DFT results

Formula	Space group	Method	Remark	Result	experiment
rhombohedral boron carbide	-	r²SCAN+rVV10	-	atomic volume 7 Å³ per atom	-
α-V2O5	Pmmn	rVV10	-	unit-cell edge length a 3.568 Å; b lattice parameter 11.764 Å; cell length c 4.295 Å	a = 3.545, b = 11.498, c = 4.345 Å (diffraction, on the paper's own axes)
cesium tin iodide	Pnma	PBEsol	it relaxed far from the starting structure	unit-cell edge length a 8.791 Å; b lattice parameter 12.237 Å; cell length c 8.363 Å	a = 10.35, b = 4.763, c = 17.684 Å (300 K, diffraction, on the paper's own axes)
antimony selenoiodide	Pnma	r²SCAN0	-	ΔHf -0.4 eV atom⁻¹	formation enthalpy -77.31 kJ/mol (powder, 298 K, electromotive force)
pyrophanite (MnTiO3)	R-3	B3LYP	-	highest Γ-point phonon frequency including LO-TO splitting 749 cm⁻¹	-
GaDy4SbS9	Aea2	HSE06+D3	-	ΔHf -1.8 eV atom⁻¹	-
cadmium thiogallate (CdGa2S4)	-	PBEsol	-	unit-cell edge length a 5.520 Å; cell length c 10.191 Å	a = 5.577, c = 10.08 Å (defect chalcopyrite, 298 K)
perovskite RbMnF3	Pm-3m	PBE	-	atomic volume 16 Å³ per atom	-
lillianite Bi2Pb3S6	-	PBE0	it relaxed far from the starting structure	atomic volume 26 Å³ per atom	volume 25.89 Å³/atom (diffraction)
diantimony tetroxide	Pna21	r2SCAN	-	atomic volume 13 Å³ per atom	volume 12.81 Å³/atom (diffraction)
rock-salt tantalum carbide	Fm-3m	BEEF-vdW	-	unit-cell edge length a 4.475 Å	a = 4.451 Å (B1)
ZnY2BaO5	Pnma	r2SCAN	-	optical permittivity ε_opt 4.20	-
TiP-type molybdenum monocarbide	-	r2SCAN	-	unit-cell edge length a 3.021 Å; cell length c 10.590 Å	a = 2.932, c = 10.97 Å (γ', TiP type, probably stabilised by oxygen or other impurities)
cubic spinel cadmium chromite	-	AM05	-	unit-cell edge length a 8.564 Å	a = 8.6 Å (H1_1 (spinel type), diffraction)
orthorhombic Fe2CuS3	-	B3LYP	-	spin magnetic moment μS on the iron atom 3.49 Bohr magnetons	ordered moment 3.2 μB (orthorhombic cubanite, single crystal, for Fe, neutron diffraction)
B20 FeGe	P213	PBEsol	-	longitudinal wave velocity vl 6.00 km/s; transverse sound velocity 3.30 km/s; T_Debye 476 K	Debye temperature 390 K (cubic B20, single crystal, calorimetric, low-temperature specific heat)
GaZrPd2	Fm-3m	optB88-vdW	-	unit-cell edge length a 6.454 Å	a = 6.375 Å (polycrystal, powder XRD)
CuAl2-type dimanganese boride	-	r2SCAN	-	unit-cell edge length a 5.102 Å; cell length c 4.235 Å	a = 5.148, c = 4.208 Å (CuAl2 type, X-ray diffraction)
ScAu	Pm-3m	r²SCAN0	-	atomic volume 19 Å³ per atom	volume 19.14 Å³/atom (diffraction)
monoclinic tungsten(VI) oxide	P21/c	vdW-DF3-opt2	-	ΔHf -2.3 eV atom⁻¹	formation enthalpy -200.84 kcal/mol (298 K)
Cu2O(SO4)	C2/m	BEEF-vdW	in its own antiferromagnetic order	magnetization M 0.0 μB/atom	CuS0.5O2.5 (alloy, C2/m): saturation moment per atom 0.0575 μB (along b, 1.5 K, neutron diffraction)
t-sodium thioantimonate	-	r²SCAN+D3	the highest of several in any direction	zone-center LO phonon frequency 406 cm⁻¹	-
TiBe12	I4/mmm	revTPSS	-	unit-cell edge length a 7.314 Å; cell length c 4.130 Å	a = 7.36, c = 4.195 Å (ThMn12 type)
rhombohedral Sb2Te3	R-3m	B3LYP	it relaxed far from the starting structure; from a calculation that gave no moduli	c11 42.9 GPa; c12 9.7 GPa; c13 0.2 GPa; c33 0.2 GPa; c44 0.0 GPa; c66 16.6 GPa	-